Simulation summary

DFT (r2SCAN) predicts that LaIr2P [P6222, #180] has an interband ε2 (0.5 eV) of 16, an interband ε2 (0.75 eV) of 13, an interband ε2 (1 eV) of 19, an interband ε2 (1.25 eV) of 21, an interband ε2 (1.5 eV) of 20 and an interband ε2 (2 eV) of 25. r²SCAN+U+rVV10 predicts that MgNi3F8 [R-3m, #166] has an elastic constant (C11) of 178 GPa, an elastic constant (C12) of 57.2 GPa, an elastic constant (C13) of 33.4 GPa, an elastic constant (C33) of 42.6 GPa, an elastic constant (C44) of 22.5 GPa and an elastic constant (C14) of 4.8 GPa. r²SCAN+rVV10 predicts that Cs3Pm3PuS8 [R-3m, #166] has a distance to the next valence band of its spin of 0.00 eV. DFT (r2SCAN) gives Sc10Sn3Te3 [P-62m, #189] a states at Fermi level with spin-orbit coupling of 0.53 per eV per atom. hybrid DFT (HSE06) gives C12H8O4 [P-1, #2] a computed band gap of 2.90 eV. DFT (r2SCAN) predicts that the 119Sn Mössbauer spectrum of Cu2SnS3 [Cmc21] has an isomer shift against CaSnO3 or SnO2 (Sn) of 1.77 mm/s, a quadrupole splitting (Sn) of 1.03 mm/s, a field gradient Vzz (Sn) of -11.5 ×10²¹ V/m² and a field gradient's asymmetry (Sn) of 0.72. DFT (r2SCAN) gives WMn2B4 [Immm, #71] a states at Fermi level with spin-orbit coupling of 0.30 per eV per atom and a cohesive energy with spin-orbit coupling of 5.92 eV/atom. r²SCAN+rVV10 gives TlBa2DyS5 [Cmc21] a hole mass (along b) of 1.7 m_e, a hole mass (along a) of 3.0 m_e and a hole mass (along c) of 3.0 m_e. DFT (r2SCAN) gives h-ZrRuP [P-62m] a states at the Fermi level of 0.76 per eV per atom. r²SCAN+rVV10 gives BTe3O3F15 [P63/m] a volume of 13.7 Å³ per atom. In experiments on it, the volume is 15.40 Å³/atom (diffraction). DFT (r2SCAN) gives Y5Pt2O12 [C2/m, #12] a log moment slope with log volume of 0.06 and a hydrostatic bulk modulus of 161 GPa. r²SCAN+rVV10 predicts that HfZrBiSb [P-3m1] has a resistivity times mean free path along worst axis of 54.6 ×10⁻¹⁶ Ω m². DFT (r2SCAN) gives ZrZnSi [Pnma, #62] a nearest neighbours (Zn–Si) of 2.45 Å and a nearest neighbours (Zr–Si) of 2.78 Å. DFT (r2SCAN) predicts that Mg2Au8Sn [Immm] has a permittivity at 633 nm (ε1) of -17 and a permittivity at 633 nm (ε2) of 19. r²SCAN+rVV10 gives ordered Mg0.2Cd0.8S [I-4, #82] an elastic constant (C11) of 80.4 GPa, an elastic constant (C12) of 50.5 GPa, an elastic constant (C13) of 56.5 GPa, an elastic constant (C33) of 74.5 GPa, an elastic constant (C44) of 25.8 GPa and an elastic constant (C66) of 19.7 GPa. DFT (r2SCAN) predicts that GdPdCd [P-62m, #189] has a mean Bader charge (Gd) of 1.53 e, a mean Bader charge (Pd) of -1.27 e and a mean Bader charge (Cd) of -0.26 e.